DFT results

| Compound | Symmetry | Case | Theory | Remark | Result | measured |
|---|---|---|---|---|---|---|
| tetragonal Mg1 O2 Zn1 | P4/nmm, tetragonal | at the lattice parameters of SnMgO2 | DFT-r2SCAN | - | computed minimum direct band gap 0.984 eV | Mg1 O2 Zn1 (alloy, P63mc): band gap 4.5 eV (film) |
| RuVCN | P3m1 | on the lattice of RuMoCN | DFT-PBE | - | computed electronic band gap 0.0 eV | - |
| Rh | - | - | DFT-PBEsol | - | electronic DOS g(E_F) 1.260 states/eV per atom; ⟨v_F⟩ 6.285 10⁵ m/s; G_VRH 165.6 GPa; VRH-averaged elastic modulus E 416.4 GPa; elastic stiffness constant C11 448.6 GPa; elastic stiffness constant C12 205.0 GPa | shear modulus 149.19 GPa (298 K, average of experimental values), Young's modulus 386 GPa (fcc), C11 412.6 GPa (single crystal, 300 K), C12 194 GPa (single crystal) |
| Sn3GeSSe7 | - | sheet, -1% biaxial strain in its plane | HSE06+D3(BJ) | doubtful | EA 5.2 eV | - |
| delta′-NbN | - | (11-20)-plane biaxial strain: -3% | DFT-r2SCAN | doubtful: it includes the strain energy of another functional's geometry | strain energy E_s 65.95 meV per atom | - |
| rhombohedral Ge3 N8 Si3 | R3, rhombohedral | - | DFT-r2SCAN | - | computed electronic band gap 3.6 eV | - |
| tetragonal Cl1 Fe2 P1 | P4mm, tetragonal | - | rev-vdW-DF2 | doubtful | density 4.587 g cm⁻³; mean nearest-neighbor separation 2.186 Å; length of lattice vector a 3.610 Å; lattice parameter c 4.948 Å; mean bond length between the Fe site and its 4 nearest neighbours 2.187 Å | - |
| rhombohedral Al1 Ga2 O6 Sc1 | R3, rhombohedral | - | SevenNet-l3i5+D3(BJ) (machine-learned potential) | - | cell volume per atom 10 Å³ per atom | - |
| CoSbS | P213 | -0.8% biaxial strain in the (001) plane | DFT-PBEsol | - | average electron effective mass 5.03 m₀ | - |
| orthorhombic O4 Sr2 Zr1 | Pbam, orthorhombic | (010)-plane biaxial strain: +1% | MACE-MPA-0+D3(BJ) (machine-learned potential) | - | cell volume per atom 15 Å³ per atom | - |
| half-Heusler TiCoSb | F-43m, cubic | +1.2% uniaxial deformation along [110] | DFT-r2SCAN | - | static relative permittivity 30 | - |
| orthorhombic Hf2 K1 O6 Y1 | Amm2, orthorhombic | at the lattice parameters of KLaHf2O6 | DFT-HSE06 | - | computed electronic band gap 5.6 eV | - |